Calculated properties

Y$_{3}$Ge$_{2}$Si(010) surface (#63); RPBE; RPBE adsorption energy of N -0.63 eV
Ga2Nb3HS6 (P-3c1); DFT-r2SCAN; magnetic moment per atom 0.00 μ_B/atom
TiWO$_{5}$(001) surface (#85); r²SCAN+U+rVV10; surface energy γ 0.54 J/m²
Y24FeSi7 (Pm); DFT-r2SCAN; ΔH$_{f}$ -0.42 eV/atom
pyrochlore Hg$_{2}$Ta$_{2}$O$_{7}$, pH: 7; a Pourbaix diagram (r²SCAN, with tabulated energies of ions and oxides); aqueous decomposition free energy ΔG$_{pbx}$ at 1.23 V and pH 7 0.00 eV/atom; dissolved plus gaseous atom fraction on an O- and H-free basis (pH = 7, E = 1.23 V) 0.00 %; volume of O-bearing solid corrosion products normalized to the volume of material consumed (pH 7, 1.23 V) 0.0
Ag11ScRuO16P3 (P1); DFT-r2SCAN; mean atomic volume 14.1 Å³/atom
La$_{8}$Ga$_{15}$AsO$_{36}$ (#8); DFT-HSE06; calculated electronic band gap 4.00 eV
KW3Te3 (P63/m), (12-30) surface; r²SCAN+rVV10; work function 3.51 eV